Calculated properties

Formula & Symmetry & System & Method & Computed smallest valence-to-conduction band gap at the same k-point [eV] & measured \\
\hline
monoclinic GaAlO$_3$(001) surface & C2/m & 5.5 Å thin film & HSE06@PBE & 4.114 & GaAlO3 (alloy, R-3c): band gap 6.45 eV (film, XPS energy-loss onset) \\